According to DFT-HSE06, InGaAs2 (Pmm2) has a calculated widest gap near the Fermi level of 0.644 eV and a calculated gap between filled and empty levels of 0.644 eV. Experimentally, Ga0.5In0.5As (alloy, F-43m) has a band gap of 0.72 eV (polycrystal, 300 K, direct, n = 5e16 to 2.5e18 cm-3, photoconductivity). At the HSE12s level, substitutional C on the Se site (CSe) in zinc-blende cadmium selenide (1-in-16 replacement) shows a calculated widest gap near the Fermi level of 1.188 eV and a calculated gap between filled and empty levels of 0.000 eV. Measurements on undoped CdSe (sphalerite, F-43m) find a band gap of 1.7 eV (300 K, direct). At the HSE12 level, β-CaB2H8 (P4_2/m) shows a calculated widest gap near the Fermi level of 6.935 eV and a calculated gap between filled and empty levels of 6.935 eV. At the DFT-HSE06 level, Re substituting for Ga in Ga2Te5 (I4/m) (1 in 8) shows a calculated widest gap near the Fermi level of 0.532 eV and a calculated gap between filled and empty levels of 0.532 eV. In the lab, Ga2Te5 (I4/m) shows a smallest direct gap of 1.36 eV (film, optical absorption corrected for scattering). According to optB88-vdW, Pb4Sn3Se2Te5 (Cm) has a calculated widest gap near the Fermi level of 0.247 eV and a calculated gap between filled and empty levels of 0.247 eV. According to DD-r²SCANH+SOC, a neutral O vacancy (next to 1 Hf, 1 Ti and 1 Zr) in HfZr2TiO8 (C2/m) (36-atom cell) has a calculated widest gap near the Fermi level of 3.184 eV and a calculated gap between filled and empty levels of 1.578 eV. According to DFT-r2SCAN, substitutional Ca on the Sr site (CaSr) in SrTa2O6 (strontium metatantalate) (Pnma) (1-in-4 replacement) has a calculated widest gap near the Fermi level of 3.897 eV and a calculated gap between filled and empty levels of 3.897 eV. In the lab, undoped SrTa2O6 (Pnma) shows a band gap of 4.4 eV (powder, diffuse-reflection absorption spectroscopy). At the r²SCAN+D4 level, neutral antisite As on the P sublattice (AsP) in In6PAs5 (R3) (48 atoms per supercell) shows a calculated widest gap near the Fermi level of 0.270 eV and a calculated gap between filled and empty levels of 0.270 eV. According to HSE06+D3(BJ), substitutional Ca on the Na site (CaNa) in NaH2I (P2_1/m) (doped with 25% calcium) (remark: doubtful: the run may have ended in a false, metastable or unconverged electronic or spin state) has a calculated widest gap near the Fermi level of 3.763 eV, a calculated gap between filled and empty levels of 0.000 eV, a net spin moment of the cell of 0.500 μB and a largest spin moment on one atom of 0.103 μB. At the RS-DDH level, LaScB2O6 (R-3) shows a calculated widest gap near the Fermi level of 7.784 eV and a calculated gap between filled and empty levels of 7.784 eV. According to r²SCANh, Ba substituting for K (12-fold site) in K3ScV2O8 (P-3m1) (16.7% Ba) has a calculated widest gap near the Fermi level of 3.897 eV, a calculated gap between filled and empty levels of 0.000 eV, a net spin moment of the cell of 1 μB and a largest spin moment on one atom of 0.294 μB. At the r²SCAN+rVV10 level, substitutional Al on the Ga site (AlGa) in rock-salt gallium nitride (Fm-3m) (1-in-27 replacement) shows a calculated widest gap near the Fermi level of 1.280 eV and a calculated gap between filled and empty levels of 1.280 eV. In the lab, undoped GaN (wurtzite, P63mc) shows a band gap of 3.42 eV.